{"compound": "F2 Hg1", "space_group": "Fm3̄m", "system": "6 GPa", "method": "PBEsol", "remark": "without LO-TO splitting", "highest zone-center phonon frequency [cm-1]": 265}
{"compound": "Al2 In1 N4 Sc1", "space_group": "R3̄m", "method": "PET-MAD-S 1.6 (machine-learned potential)", "remark": "without LO-TO splitting", "highest zone-center phonon frequency [cm-1]": 750}
{"compound": "W2Nb", "space_group": "I4/mmm", "method": "PET-MAD-S 1.6 (machine-learned potential)", "remark": "without LO-TO splitting", "highest zone-center phonon frequency [cm-1]": 229}
{"compound": "zinc-blende ZnS", "system": "+2.4% (001) biaxial strain, out-of-plane dimension fixed", "method": "SevenNet-0 (machine-learned potential)", "remark": "without LO-TO splitting", "highest zone-center phonon frequency [cm-1]": 219, "measured": "unstrained ZnS (F-43m): highest zone-centre phonon 277 cm⁻¹ (Raman scattering at room temperature)"}